DFT results

According to MACE-MPA-0 (machine-learned potential), SrCaTi2O6 in I-42m (+4.5% shear strain between [100] and [001]) (remark: without LO-TO splitting) has a top optical phonon of 810 cm⁻¹.
According to non-SCC DFTB (tight binding), alpha-cristobalite SiO2 in P41212 (+2.25% shear strain between [110] and [001]) (remark: without LO-TO splitting) has a top optical phonon of 1181 cm⁻¹. In experiments on unstrained SiO2 (P41212), the highest zone-centre phonon is 1196 cm⁻¹ (powder, infrared spectroscopy).
At the PET-MAD-S 1.6+D3(BJ) (machine-learned potential) level, 2H-WSe2 in P63/mmc (+3% biaxial strain in the (0001) plane, other dimensions held) (remark: without LO-TO splitting) shows a top optical phonon of 301 cm⁻¹. As measured, unstrained WSe2 (P63/mmc) has a highest zone-centre phonon of 310 cm⁻¹ (resonant Raman scattering).
At the SevenNet-0 (machine-learned potential) level, HfSiC2 in P63mc (remark: without LO-TO splitting) shows a top optical phonon of 795 cm⁻¹.
At the PBE level, NiCu2 in I4/mmm (+0.8% biaxial strain in the (001) plane) (remark: without LO-TO splitting) shows a top optical phonon of 240 cm⁻¹.
At the PBE level, a sheet of InTe (remark: without LO-TO splitting) shows a top optical phonon of 194 cm⁻¹.
At the PBEsol level, Al3PAs2 in P3m1 (remark: without LO-TO splitting) shows a top optical phonon of 426 cm⁻¹.
According to r2SCAN, IrRhAl2 in P4/mmm (+1% biaxial strain in the (001) plane) (remark: without LO-TO splitting) has a top optical phonon of 424 cm⁻¹.
At the EAM (force field) level, AgNiCu2 in Cm (remark: without LO-TO splitting) shows a top optical phonon of 242 cm⁻¹.
According to PBEsol, Rb2SbNbO6 in Fm-3m (remark: without LO-TO splitting) has a top optical phonon of 798 cm⁻¹.
At the MACE-MPA-0 (machine-learned potential) level, ZnSiN2 in P3m1 (remark: without LO-TO splitting) shows a top optical phonon of 963 cm⁻¹.
At the PBEsol level, LiNbO2 in P63/mmc (+0.5% biaxial strain in the (11-20) plane) (remark: without LO-TO splitting) shows a top optical phonon of 700 cm⁻¹.